{"formula": "rock-salt InN", "sg": "Fm-3m", "experiment": "InN (F-43m): highest zone-centre phonon 457 cm⁻¹ (film, Raman scattering)", "xc": "RPBE", "remark": "without LO-TO splitting", "maximum zone-center phonon frequency (no LO-TO splitting) [1/cm]": 236}
{"formula": "tetragonal PbCaTi2O6", "sg": "No. 123", "xc": "PBEsol", "formation energy from the elements [eV per atom]": -2.80}
{"formula": "trirutile Ta2VO6", "case": "non-spin-polarized", "xc": "r2SCAN0", "remark": "doubtful: it includes the strain energy of another functional's geometry", "energy relative to the ferromagnetically initialized configuration [meV per V atom]": 2494}
{"formula": "tetragonal Cd6SnSe7", "sg": "No. 139", "xc": "PET-OMat-S (machine-learned potential)", "lowest Γ-point phonon frequency excluding acoustic modes (imaginary reported as negative) [1/cm]": 25.74}
{"formula": "cubic BaZrO3", "sg": "No. 221", "case": "uniaxially strained by -2.4% along [110]", "xc": "r²SCAN", "energy relative to the unstrained structure [meV atom⁻¹]": 7.118, "uniaxial tensile stress (negative in compression) [GPa]": -6.064}
{"formula": "rock-salt CaS", "sg": "No. 225", "case": "ε_biax = +1.2% in the (111) plane", "experiment": "unstrained CaS (Fm-3m): volume 23.03 Å³/atom (diffraction)", "xc": "PET-OMat-S (machine-learned potential)", "volume per atom [Å3/atom]": 23.7}
{"formula": "rhombohedral perovskite CsGeCl3", "xc": "GW (G₀W₀@LDA)", "computed lowest direct band-gap energy E_dir [eV]": 3.703}
{"formula": "trigonal GaAl2N3", "sg": "No. 156", "case": "ε_biax = +0.5% in the (0001) plane", "xc": "PBE", "volume per atom [Å3/atom]": 11.1}
{"formula": "orthorhombic ordered Hf0.25Zr0.25Ti0.5S2", "sg": "No. 35", "case": "ε_biax = -1% in the (001) plane", "xc": "MACE-MPA-0 (machine-learned potential)", "volume per atom [Å3/atom]": 21.0}
{"formula": "tetragonal CePdGa6", "sg": "No. 123", "experiment": "a = 4.345, c = 7.917 Å (layered tetragonal, single crystal X-ray diffraction)", "xc": "r²SCAN", "a-axis length [Å]": 4.346, "c lattice constant [Å]": 7.806, "mass density [g/cc]": 7.489, "avg. NN distance r_NN [Å]": 2.602, "shortest Pd–neighbor distance in the first coordination shell [Å]": 2.560, "maximum distance from Pd to its first-shell neighbors [Å]": 2.560}
{"formula": "Ga3Al2P4As", "sg": "Cm", "case": "+2% uniaxial strain along [001]", "xc": "HSE06@PBE", "computed band gap E_g [eV]": 2.05}
{"formula": "3C-SiC", "sg": "No. 216", "xc": "LDA", "remark": "doubtful: it includes the strain energy of another functional's geometry", "energy relative to the R3m phase [meV atom⁻¹]": -0.21}
{"formula": "monoclinic AuAlCl4", "sg": "No. 12", "xc": "PBEsol", "computed band gap E_g [eV]": 1.38}
{"formula": "orthorhombic CsGdMnSe3", "sg": "No. 63", "xc": "PBE+U", "highest spin moment of any atom [μ_B]": 6.870}
{"formula": "CdF2", "sg": "Pnma", "experiment": "CdF2 (cubic fluorite, Fm-3m): band gap 8.0 eV", "xc": "PBE0@PBE", "computed band gap E_g [eV]": 5.63}
{"formula": "hexagonal NbN", "sg": "No. 194", "case": "using the HfN cell parameters", "xc": "r²SCAN", "lowest Γ-point phonon frequency excluding acoustic modes (imaginary reported as negative) [1/cm]": 109.6}
{"formula": "rhombohedral Cd2ScAl3O8", "sg": "No. 166", "xc": "MACE-MPA-0 (machine-learned potential)", "volume per atom [Å3/atom]": 11.4}
{"formula": "cubic ScZrPt4", "sg": "No. 216", "xc": "PET-OMat-S (machine-learned potential)", "lowest Γ-point phonon frequency excluding acoustic modes (imaginary reported as negative) [1/cm]": -59.66}
{"formula": "rhombohedral FeF3", "sg": "R-3c", "xc": "HSE03", "computed band gap E_g [eV]": 5.13}
{"formula": "orthorhombic ScPb2SbO6", "sg": "No. 44", "case": "ε_biax = -1.6% in the (100) plane", "xc": "PBE", "computed band gap E_g [eV]": 2.78}
{"formula": "orthorhombic In2GaAs3", "sg": "No. 44", "xc": "PBEsol", "volume per atom [Å3/atom]": 26.3}
{"formula": "GeSi4C5", "sg": "R3m", "case": "on the lattice of SnSi4C5", "xc": "WC", "effective mass of electrons [m0]": 0.31}
{"formula": "cubic PbCaFeTaO6", "sg": "No. 216", "case": "P = 6 GPa", "xc": "PBE", "N(E) within ~0.2 eV of E_F [states/eV per atom]": 0.401, "spin polarisation in the vicinity of the Fermi level [%]": -100}
{"formula": "ZrW4C5", "sg": "P-6m2", "xc": "PBE", "volume per atom [Å3/atom]": 10.9}